Calculated properties

| formula | symmetry | case | expt. | theory | remark | theoretical bandgap energy [eV] |
|---|---|---|---|---|---|---|
| (11-20)-oriented La6RhCo2 surface | P-31m | 10.4 Å slab | - | HSE06 | - | 0.00 |
| PbZnSeTe | P3m1 | - | - | HSEsol | - | 0.71 |
| (11-20)-oriented Rh2Co3Ni surface | P3m1 | 7.7 Å slab | - | PBEsol | - | 0.00 |
| (110)-oriented TaOsSb surface | F-43m | 8.7 Å slab | - | HSEsol | - | 0.36 |
| In3Ga3S2Te4 | Cm | two-dimensional structure, 1-layer | - | HSE06+D3 | - | 2.06 |
| Sr2CuPd | Cm | - | - | OFR2 | - | 0.00 |
| (10-10)-oriented CaLa2Ag6 surface | P6/mmm | 21.4 Å slab | - | HSE06 | - | 0.00 |
| (110)-oriented Y4HfRh5 surface | P4/mmm | 4.7 Å slab | - | HSE06 | - | 0.00 |
| (311)-oriented AuIn2 surface | Fm-3m | 5.9 Å slab | bulk AuIn2 (Fm-3m): band gap 0 eV (a metal, no gap) | PBEsol | - | 0.00 |
| Hf3Ag2 | I4/mmm | - | - | HSE06 | - | 0.00 |
| AgCu7 | P4/mmm | - | - | PBEsol | - | 0.00 |
| ZrSn2Se6 | P-31c | - | - | rev-vdW-DF2 | - | 0.00 |
| (110)-oriented PaCl4 surface | I41/amd | 11.7 Å slab | - | HISS | - | 3.25 |
| (10-10)-oriented TaAs surface | P63/mmc | 8.7 Å slab | - | r²SCAN | - | 0.00 |
| LaCoPdP2 | P4/nmm | (110) surface, 8.2 Å film | - | HSE12 | - | 0.00 |
| InS | R-3m | sheet, 1 layer | bulk InS (orthorhombic, Pnnm): band gap 1.9 eV | r²SCAN+D3(BJ) | - | 2.20 |
| BaRu2As2 | - | (101)-oriented slab, ~8 Å thick, indexed on the ordered crystal's axes, outermost As replaced by Bi | - | BLYP | - | 0.00 |
| YScSe2 | Cm | - | - | HSE06 | - | 0.00 |
| GeScGaTe4 | I-4 | - | - | HSE06 | - | 0.77 |
| Hf5ZrO6 | P-6 | - | - | PBEsol | - | 0.00 |
| GeGaSbSe | P3m1 | - | - | HSE12 | doubtful: the result may owe much to the strain of another method's geometry | 1.22 |
| (100)-oriented Sr2Ag2In surface | P4/mbm | 8.1 Å slab | - | PBEsol | - | 0.00 |
| (11-20)-oriented MgAs2O6 surface | P-31m | 9.6 Å slab | - | HSE06 | - | 4.10 |
| (110)-oriented Mg4ZnGa surface | P4/mmm | 9.2 Å slab | - | HSE06 | - | 0.00 |
| Hf2ZnN | - | (11-20)-oriented slab, ~10 Å thick, indexed on the ordered crystal's axes, outermost Zn replaced by Mg | - | HSE03 | - | 0.00 |
| (100)-oriented B19 MoRh surface | - | 13.1 Å slab | bulk MoRh (phase not stated): band gap 0 eV (a metal, no gap) | HSE06 | - | 0.00 |
| SbSe2 | P-3m1 | - | - | r²SCAN+rVV10 | - | 0.00 |
| (010)-oriented Ti3Ru surface | Immm | 6.7 Å slab | - | HSE06 | - | 0.00 |
| Fe2PtAu | P4/mmm | - | - | LDA | - | 0.00 |
| Ca2PN3 | Cmce | - | - | GW (G₀W₀@r²SCAN) | - | 4.17 |
| (0001)-oriented Mg2PtAl surface | P63/mmc | 12.9 Å slab | - | HSE12 | - | 0.00 |
| (010)-oriented Mg6SSe5 surface | C2/m | 17.2 Å slab | - | HSEsol | - | 1.99 |